Simulation summary

Compound & Space group & System & Method & Remark & Result & lab value \\
\hline
Se & P3121 & - & LDA & - & volume 22.9 Å³/atom & volume 27.26 Å³/atom (diffraction) \\
corundum-type Mg$_4$Ta$_2$O$_9$ & - & (11-20) plane strained biaxially by +1.5% & r²SCAN & - & E$_{strained}$ − E$_{unstrained}$ 4.238 meV per atom; average in-plane stress (tensile positive) 4.437 GPa & - \\
cubic MoCo$_2$ & Fd-3m & - & PBEsol & - & magnetic moment 0.40 μB per atom & - \\
MnP-type FeP & - & (001) plane strained biaxially by +4.5% & r²SCAN & doubtful & D(E) averaged from about 0.2 eV below to about 0.2 eV above E$_F$ 0.112 states/eV per atom & - \\
orthorhombic Fe$_2$CoPdNi$_4$ & Pmmm & - & PBEsol & - & D(E) averaged from about 0.2 eV below to about 0.2 eV above E$_F$ 0.682 states/eV per atom; spin polarization around the Fermi energy -56.82 %; maximum local spin moment 2.838 μ_B & - \\
tetragonal Sr$_2$RuO$_2$S$_2$ & I4/mmm & - & PBEsol & - & magnetic moment 0.25 μB per atom & - \\
SnSSe & - & sheet, +1.6% biaxial strain in its plane & PET-MAD-S 1.6 (machine-learned potential) & - & lowest zone-centre optic mode frequency (negative when imaginary) 131.7 cm⁻¹ & - \\
NdOCl & Cmme & - & HSE06 & - & maximum local spin moment 2.829 μ_B & - \\